First-principles data

| crystal | space group | method | remark | result | measured |
|---|---|---|---|---|---|
| H2InIBr4 | P1 | r²SCAN+D4 | doubtful | hole mass (harmonic mean over directions) 1.895 m_e | - |
| monoclinic Sc$_2$SnSe$_4$ | C2/m, No. 12 | optB88-vdW | doubtful: the gap is so narrow that the bands may be inverted | hole mass (harmonic mean over directions) 0.445 m_e | - |
| triclinic CaZrSiGeO$_7$ | P1, No. 1 | r²SCAN+D3(BJ)-ATM | doubtful | hole mass (harmonic mean over directions) 3.173 m_e | - |
| GeTl2Se2O8 | R-3m | GGA-PBEsol | - | hole mass (harmonic mean over directions) 2.381 m_e; shear modulus (Hill average) 11.00 GPa; Young's modulus (Hill average) 29.74 GPa; elastic constant C11 65.31 GPa; elastic constant C12 34.18 GPa | - |
| orthorhombic CaSnO$_2$ | Pmmn, No. 59 | r²SCAN+D3(BJ) | - | hole mass (harmonic mean over directions) 0.758 m_e | - |
| rhombohedral AuIrS$_2$ | R-3m, No. 166 | DFT-LDA | - | hole mass (harmonic mean over directions) 0.604 m_e | - |
| monoclinic Hf$_2$ZrS$_5$Se | Cm, No. 8 | BEEF-vdW | - | hole mass (harmonic mean over directions) 0.368 m_e | - |
| Sr2SI2 | R-3m | vdW-DF-cx | - | hole mass (harmonic mean over directions) 0.618 m_e; shear modulus (Hill average) 11.57 GPa; Young's modulus (Hill average) 28.78 GPa; elastic constant C11 45.32 GPa; elastic constant C12 11.08 GPa | - |
| trigonal YIn$_2$GaN$_4$ | P3m1, No. 156 | LAK | - | hole mass (harmonic mean over directions) 0.624 m_e | - |
| tetragonal ordered Cd$_{0.8}$Zn$_{0.2}$S$_{0.8}$Te$_{0.2}$ | I-4m2, No. 119 | AM05+U | - | hole mass (harmonic mean over directions) 0.539 m_e | - |
| orthorhombic Ag$_2$SnSe$_2$Te | Cmc2$_1$, No. 36 | mBJ | - | hole mass (harmonic mean over directions) 0.277 m_e | - |
| Cu2FeSiS4 | I-42m | r²SCAN | not the ground state | hole mass (harmonic mean over directions) 0.569 m_e; largest spin moment on one atom 3.327 μB | Cu2FeSiS4 (Pmn21): ordered moment 2.9 μB (for Fe, 2 K, neutron powder diffraction) |